When fluorite titanium(IV) oxide in Fm-3m is calculated with PET-OMat-S (machine-learned potential), the bulk modulus is 244 GPa. When TiO2 (rutile, P42/mnm) is measured, the bulk modulus is 206 GPa.
When Mg₃ZnO₄ in Pm-3m is calculated with DFT-PBEsol, the lowest optical phonon at the zone centre (negative if imaginary) is 182.2 cm⁻¹ and the mean electronic relative permittivity is 3.713.
When GaAlNP in R3m is calculated with DFT-PBE, the density is 3.689 g/cm³, the mean distance to the nearest neighbour is 2.050 Å, the lattice constant a is 3.550 Å, the lattice constant c is 17.53 Å and the mean distance from the P site to its 4 nearest neighbours is 2.300 Å.
When HfZrTi₂O₈ in Pm ((001)-plane biaxial strain: -0.8%) is calculated with DFT-PBE, the mean electron mass is 1.07 electron masses.
When Hf₂CSi in Pmmn (at 12 GPa) is calculated with r2SCAN+SOC, the calculated band gap is 0.00 eV.
We ran DFT (LDA) on Nb₂WTiO₈ in Pm (+1.6% (001) biaxial strain, out-of-plane dimension fixed) and found that its density of states within about 0.4 eV of the Fermi level is 0.494 states/eV per atom.
We ran PBE+D3(BJ) on Na₂FCl in P4/mmm and found that its volume is 18.1 Å³ per atom.
When In₂ClBr in R-3m is calculated with WC, the volume is 32.6 Å³ per atom.
We ran DFT (LDA) on PtS2 in P-3m1 (remark: doubtful: it includes the strain energy of another functional's geometry) and found that its energy of formation is -0.55 eV per atom. Experiment gives PtS2 (P-3m1) a formation enthalpy of -108.8 kJ/mol, or -0.3759 eV/atom.
When Fe₄RhCo₃ in P4/mmm (at 3 GPa) is calculated with optB86b-vdW, the calculated band gap is 0.00 eV.
When pyrite-type CdSe₂ in Pa-3 is calculated with DFT-PBEsol, the shear modulus (Hill average) is 19.56 GPa, the Young's modulus (Hill average) is 52.81 GPa, the elastic constant C11 is 81.27 GPa, the elastic constant C12 is 47.22 GPa and the elastic constant C44 is 21.47 GPa.
When strontium nitride chloride in R-3m is calculated with DFT-PBE, the volume is 23.6 Å³ per atom. Experiment gives it a volume of 22.81 Å³/atom (diffraction).
We ran DFT-HSE06 on SiGe₇ in Amm2 (uniaxially strained by +2% along [010], zero transverse strain) and found that its calculated band gap is 0.29 eV.
We ran DFT (LDA) on TiCuAl₄ in Amm2 (+1% (001) biaxial strain, out-of-plane dimension fixed) and found that its density of states within about 0.2 eV of the Fermi level is 0.341 states/eV per atom.
When ZrHf₃Si₄ in Pm is calculated with DFT-PBEsol, the volume is 16.9 Å³ per atom.
When Al₆P₅As in C222 is calculated with GFN1-xTB (tight binding), the elastic Debye temperature is 453.5 K.
We ran DFT (LDA) on ZrMoN₂ in P-3m1 ((11-20)-plane biaxial strain: -1.5%) and found that its calculated band gap is 0.00 eV.
We ran PET-MAD-S 1.6 (machine-learned potential) on LiPb in Fdd2 and found that its volume is 23.6 Å³ per atom. In experiments on LiPb (R-3m), the volume is 22.21 Å³/atom (diffraction).
We ran SCAN on Ru₂Pt in Immm and found that its calculated band gap is 0.00 eV.
When Ru in Fm-3m is calculated with PET-OMAD-S (machine-learned potential), the shear modulus (Hill average) is 204.7 GPa, the Young's modulus (Hill average) is 508.0 GPa, the energy relative to the hcp structure is 117.8 meV/atom, the Poisson's ratio (Hill average) is 0.241, the longitudinal speed of sound in a polycrystal is 6.913 km/s and the transverse speed of sound in a polycrystal is 4.038 km/s. In experiments on Ru (P63/mmc), the shear modulus is 172 GPa and the Young's modulus is 422 GPa (annealed). In experiments on Ru (hcp, P63/mmc), the Poisson's ratio is 0.25, the longitudinal speed of sound is 6530 m/s (293 K) and the transverse speed of sound is 3740 m/s.
We ran DFT-HSE06 on thallium monotelluride in I4/mcm and found that its calculated band gap is 0.00 eV.
We ran r2SCAN+rVV10 on GePdNi₂Si₄ in Pm and found that its density of states within about 0.2 eV of the Fermi level is 0.342 states/eV per atom.
We ran HSE06@PBE on Rb3TaO8 in I-42m and found that its calculated band gap is 5.47 eV.
When ScNbO4 in Cmmm (-1.2% biaxial strain in the (010) plane) is calculated with DFT-PBE, the lattice constant a is 6.613 Å, the lattice constant b is 6.946 Å, the lattice constant c is 3.091 Å, the density is 4.721 g/cm³, the mean distance to the nearest neighbour is 1.988 Å and the shortest distance from Nb to its first shell of neighbours is 1.945 Å.